DFT results

| Compound | Space group | Functional | Result | experimental value |
|---|---|---|---|---|
| rhombohedral antimony arsenide | R3m | revPBE | atomic volume 28 Å^3/atom | SbAs (R-3m): volume 25.35 Å³/atom (diffraction) |
| LuNiSi3 | Cmmm | r2SCAN | enthalpy of formation -0.7 eV/atom | - |